Calculated properties

When magnesium incorporated on the lithium sublattice in CuLi₂P (P6₃/mmc) (1 of 16 replaced) is calculated with DFT-PBE, the energy of substitution is 0.9 eV.
We ran DFT-PBE on a neutral missing sulfur atom (site 4 of 7) in NbS₇SeW₃ (P3m1) (supercell of 36 atoms) and found that its DOS near E_F (about ±0.4 eV) is 0.187 states/eV per atom.
When Y2SSe2 (P-6m2) is calculated with DFT-PBE, the electron effective mass is 0.85 m₀.
When strontium zirconate(100) (Pnma) (8.7 Å thick film) is calculated with DFT-PBEsol, the surface energy per unit area is 1.3 J/m^2.
We ran DFT-PBEsol on FeGeHf(101̄0) (P6̄2m) (11.2 Å thick film) and found that its vacuum work function is 4.0 eV.
When CoNiSi₄ (C2/m) is calculated with DFT-PBEsol, the a is 12.51 Å, the cell length b is 3.769 Å, the unit cell dimension c is 6.535 Å, the mass density is 5.036 g cm⁻³, the nearest-neighbor distance averaged over all atoms is 2.293 Å and the conventional unit cell angle β is 100.1 degrees.
When SnGeSTe (R3m) is calculated with HSE06@PBE, the theoretical smallest valence-to-conduction band gap at the same k-point is 0.272 eV.
We ran HSEsol on hafnium oxide(100) (Pca2₁) (10.4 Å thick film) (remark: doubtful: the cells may differ in a second way, such as a distortion that only some of them made, so their differences needn't come from the stated change) and found that its theoretical smallest valence-to-conduction band gap at the same k-point is 5.620 eV. In the lab, bulk HfO2 (monoclinic, P21/c) shows a smallest direct gap of 5.61 eV (powder, 300 K, diffuse reflectance).